Calculated properties

Task: estimate the r²SCAN result for AlB$_{4}$N$_{5}$ in No. 119 (P = 10 GPa).
Answer: computed minimum direct band gap 4.305 eV

Q: What does LDA give for Mg$_{2}$CdZnO$_{4}$ in No. 115 (+3% equibiaxial strain in (001), other strain components zero)?
A: The computed minimum direct band gap is 1.339 eV.

Q: What does HSE06 give for MgCdO$_{2}$ in No. 160?
A: The computed minimum direct band gap is 2.156 eV.

Task: estimate the revPBE0 result for NbRuBi in No. 216.
Answer: computed minimum direct band gap 2.874 eV

Q: What does SOGGA11-X give for Sn$_{5}$SSe$_{2}$Te$_{2}$ in No. 166 (remark: doubtful)?
A: The computed minimum direct band gap is 0.818 eV.

Q: What does HISS give for CsYHgBr6 in P312 (at 1 GPa)?
A: The computed minimum direct band gap is 3.624 eV.

Task: estimate the PBEsol result for ScKFr₂I₆ in Fm3̄m (on the lattice of Fr2KYI6).
Answer: computed minimum direct band gap 2.380 eV

Measurements on unstrained Lu3NbO7 (alloy, Fm-3m) find a band gap of 3.8 eV (absorption edge in optical transmission).
Q: What does HSE06 give for Lu$_{3}$NbO$_{7}$ in No. 63 (in the La$_{3}$NbO$_{7}$ lattice)?
A: The computed minimum direct band gap is 4.321 eV.

Task: estimate the r²SCAN result for CsYHgF$_{6}$ in No. 149.
Answer: computed minimum direct band gap 4.059 eV

Q: What does HSEsol give for Mg$_{2}$Ga$_{2}$Se$_{5}$ in No. 164?
A: The computed minimum direct band gap is 1.345 eV.

When Sn3SSe5 (alloy, P-3m1) is measured, the optical gap is 1.41 eV (300 K, piezoreflectance).
Q: What does rVV10 give for Sn3SSe5 in P3m1?
A: The computed minimum direct band gap is 0.426 eV.

In experiments on Se (P3221) at ambient pressure, the smallest direct gap is 1.95 eV (at an unstated temperature).
Q: What does HSE06+D3 give for cyclohexaselenium (Se) (P = 6 GPa)?
A: The computed minimum direct band gap is 1.806 eV.